First-principles data

| Compound | Space group | Case | Theory | Remark | Result | experimental value |
|---|---|---|---|---|---|---|
| PtSn2 | I4/mcm | - | hybrid DFT (HSE06) | - | V/N 20.9 Å3/atom | PtSn2 (Fm-3m): volume = 22.25 Å³/atom (diffraction) |
| TaAu5 | Cmmm | - | MACE-MPA-0 (machine-learned potential) | doubtful: it relaxed to a cell whose proportions differ from the given one's by over 8% | K0 151 GPa | - |
| A15 V3Ga | Pm-3n | +5.4% shear strain between [110] and [001] | PET-MAD-S 1.6 (machine-learned potential) | - | wavenumber of the lowest-lying optical phonon at the Brillouin zone centre (negative if imaginary) 103.6 cm^-1 | - |
| CsRbO | F-43m | - | DFT (LDA) | - | hole eff. mass (directional harmonic avg.) 2.468 m_0 | - |
| Sr4InGa5Si2 | Imm2 | - | r2SCAN+D3(BJ)-ATM | - | density of states N(E) averaged over approximately EF ± 0.4 eV 0.354 states/eV per atom | - |
| Au2Al2SSe3 | C2 | - | hybrid DFT (HSE06) | - | V/N 23.8 Å3/atom | - |
| LiSr2AgP2 | P-6m2 | - | MACE-MPA-0 (machine-learned potential) | - | V/N 23.0 Å3/atom | - |
| Tl4GeSb2Te | I-42m | - | PET-MAD-S 1.6 (machine-learned potential) | - | V/N 36.2 Å3/atom | - |